Calculated properties

Compound & Symmetry & Case & Functional & Remark & Result & measured \\
\hline
NbAgCuAl & P4mm & - & SevenNet-0 (machine-learned potential) & doubtful: it relaxed to a cell whose proportions differ from the given one's by over 8% & stiffness matrix element C44 83.62 GPa; Poisson's ratio from the Hill-averaged bulk and shear moduli 0.388; polycrystalline P-wave velocity 4.935 km s⁻¹; polycrystalline transverse sound velocity 2.112 km s⁻¹; Debye temperature Θ_D from the average sound velocity 288.9 K & - \\
SnO2 & Cc, #9 & - & r2SCAN & - & volume per atom 22.3 Å3/atom & SnO2 (P42/mnm): volume 11.91 Å³/atom (diffraction) \\
AgBr & Fm-3m, #225 & on the lattice of AgCl & PBE0 & - & calculated E_g^dir 4.775 eV & unstrained AgBr (phase not stated): smallest direct gap 4.44 eV (4.2 K, exciton peak plus binding energy, optical absorption) \\
MoGe & P-6m2 & - & WC & - & calculated energy band gap 0.00 eV & - \\